Computed values

- MgCd3Zn2S6 (P3m1), -0.75% uniaxial strain along [1-100]: HSE06@PBE calculated band-gap energy 2.25 eV
- LaPdFeGe2 (F222), -0.8% biaxial strain in the (001) plane: PBE calculated band-gap energy 0.00 eV
- BCuO₂ (P2₁/c, no. 14): r2SCAN calculated band-gap energy 1.82 eV
- AlAs₄In₂Sb (P3m1, no. 156): HSE06 calculated band-gap energy 0.00 eV
- Cl₅Cs₃K₂ (P4/mmm, no. 123): HSE06@PBE calculated band-gap energy 6.17 eV
- MoSTe (R3m), -0.8% biaxial strain in the (0001) plane: r2SCAN calculated band-gap energy 0.61 eV
- KLaO₆Ru₂ (P4/mmm, no. 123), +2.25% shear strain between [100] and [001]: PBE calculated band-gap energy 0.00 eV
- 6H-zinc(II) sulfide, -3% biaxial strain in the (0001) plane: HSE06@PBE calculated band-gap energy 3.23 eV; vs experiment: unstrained ZnS (6H, P63mc): band gap 3.84 eV
- CuCrO2 (C2/m): PBEsol calculated band-gap energy 1.14 eV; vs experiment: CuCrO2 (R-3m): band gap 3.2 eV
- Ga₃In₅Te₈ (C2, no. 5), +0.75% shear strain between [100] and [010]: HSE06 calculated band-gap energy 0.65 eV
- Ge₂NaZn₂ (I4/mmm, no. 139), at 0.5 GPa: PBEsol calculated band-gap energy 0.00 eV
- Mg4ZnO5 (R-3m), -1.5% biaxial strain in the (10-10) plane: vdW-DF-cx calculated band-gap energy 3.45 eV
- Ge₂O₈SiSn (Pm, no. 6), -0.5% biaxial strain in the (001) plane: PBEsol calculated band-gap energy 1.78 eV
- ZrSi3O8 (P3m1): HSE06 calculated band-gap energy 6.06 eV
- Al₃As₆Ga₂In (Cm, no. 8), -1.5% biaxial strain in the (001) plane: WC calculated band-gap energy 0.73 eV
- Co₂NiSi₆ (P3̄m1, no. 164), -3.6% biaxial strain in the (0001) plane, other dimensions held: LDA calculated band-gap energy 0.00 eV
- Cd₃MgTe₄ (Cm, no. 8), +1.2% biaxial strain in the (010) plane: HSE06@PBE calculated band-gap energy 1.77 eV
- Br₂CdI₂Mg (Pmm2, no. 25), +1.2% shear strain between [010] and [001]: HSE06@PBE calculated band-gap energy 3.19 eV
- spinel MgO₄Rh₂: HSE06@PBE calculated band-gap energy 2.99 eV
- InGaAlAs3 (Cm): PBEsol calculated band-gap energy 0.52 eV
- SiGe (R-3m): HSE06@PBE calculated band-gap energy 0.98 eV; vs experiment: Si0.5Ge0.5 (alloy, amorphous): optical gap 1.43 eV (film, hydrogenated a-Si,Ge:H, about 50 at.% Ge, magnetron sputtered, Tauc plot)
- In5AlN6 (Cm), at 5 GPa: HSE06@PBE calculated band-gap energy 1.24 eV
- GeHf₃O₈ (Amm2, no. 38): HSEsol calculated band-gap energy 3.74 eV
- 14H-carborundum (P3m1, no. 156): r2SCAN calculated band-gap energy 2.18 eV; vs experiment: SiC (6H, P63mc): band gap 3.0 eV (298 K)
- Ge₇Hf₃Si₄ (Cm, no. 8): revTPSS calculated band-gap energy 0.00 eV
- Co3RhAl4 (Im-3m): PBE calculated band-gap energy 0.00 eV
- Hf3Ru2 (P63/m): RPBE calculated band-gap energy 0.00 eV
- strontium titanium oxide (SrTiO₃) (P4/mbm, no. 127), +1.6% biaxial strain in the (110) plane: GLLB-SC calculated band-gap energy 3.83 eV; vs experiment: unstrained SrTiO3 (Pm-3m): band gap 3.2 eV (powder, photoelectrochemical photocurrent spectrum)
- CdCl2-type nickel dichloride: LDA (VWN) calculated band-gap energy 0.57 eV; vs experiment: band gap 4.7 eV
- HfLi₈O₆ (R3̄, no. 148): r2SCAN calculated band-gap energy 6.12 eV
- AuCuO (Cmme, no. 67): GW (G₀W₀@PBE) (remark: doubtful: the step to a band edge, which was taken from another method's bands, may not hold here) calculated band-gap energy 0.34 eV
- C₃N₃Nb₅Ti (Cm, no. 8), -2.4% biaxial strain in the (010) plane, other dimensions held: r2SCAN calculated band-gap energy 0.00 eV